Simulation summary

Task: estimate the PBE result for a sheet of CdSiCl6 (remark: without LO-TO splitting).
Answer: top optical phonon 440 cm⁻¹

Q: What does HSE06@PBE give for a sheet of BP?
A: The theoretical band gap is 1.36 eV.

Task: estimate the WC result for PtPd₂ (space group I4/mmm).
Answer: theoretical band gap 0.00 eV

Task: estimate the PBE+D3(BJ) result for WMoS₂Se₂ (space group Pm) (+3% (001) biaxial strain, out-of-plane dimension fixed).
Answer: mean distance to the nearest neighbour 2.467 Å, shortest distance from Mo to its first shell of neighbours 2.416 Å and longest distance from Mo to its first shell of neighbours 2.547 Å

Q: What does LAK give for Hf3ZrS3Se5 (space group P3m1) (remark: doubtful: it includes the strain energy of another functional's geometry)?
A: The energy of formation is -1.59 eV per atom.

Experimentally, unstrained AgAlTe2 (I-42d) has a volume of 29.31 Å³/atom (diffraction).
Task: estimate the PET-OMat-S (machine-learned potential) result for AgAlTe₂ (space group P-3m1) ((0001) in-plane biaxial strain of +1.5%).
Answer: volume 25.8 Å³ per atom

Q: What does PBE give for CsCl-type RuAl?
A: The density of states within about 0.2 eV of the Fermi level is 0.812 states/eV per atom and the mean Fermi velocity is 5.455 10⁵ m/s.

Q: What does PBE give for AuCu₉Ga₂ (space group P3m1) ((0001) in-plane biaxial strain of +0.8%)?
A: The lattice constant a is 2.751 Å, the lattice constant c is 24.94 Å, the density is 9.230 g/cm³, the mean distance to the nearest neighbour is 2.588 Å, the shortest distance from Au to its first shell of neighbours is 2.751 Å and the longest distance from Au to its first shell of neighbours is 2.787 Å.

Task: estimate the SevenNet-l3i5 (machine-learned potential) result for Cs₂HgPBr₆ (space group P4/mmm).
Answer: bulk modulus 24 GPa

Q: What does AM05 give for PbZrO₂Se (space group P4mm) (remark: doubtful)?
A: The hole mass (harmonic mean over directions) is 0.626 m_e.

Q: What does revPBE give for cubic CaF₂?
A: The lowest optical phonon at the zone centre (negative if imaginary) is 208.9 cm⁻¹.

Task: estimate the r²SCAN result for Fe₂GeSi (space group P-6m2).
Answer: density of states within about 0.4 eV of the Fermi level 0.602 states/eV per atom, spin polarisation near the Fermi level -10.48 % and largest spin moment on one atom 1.890 μB

Task: estimate the PBE result for SnSi₅C₆ (space group Cm) (under uniaxial strain of +1.5% in the [001] direction, other dimensions fixed).
Answer: mean electron mass 0.40 electron masses

Q: What does PBE give for SiWO4 (space group Cmmm)?
A: The density of states within about 0.2 eV of the Fermi level is 0.230 states/eV per atom.

Task: estimate the LDA result for InB4N4P (space group R3m).
Answer: volume 8.4 Å³ per atom

Task: estimate the PBE result for an isolated sheet of PbBrI (remark: doubtful).
Answer: ionization potential 6.87 eV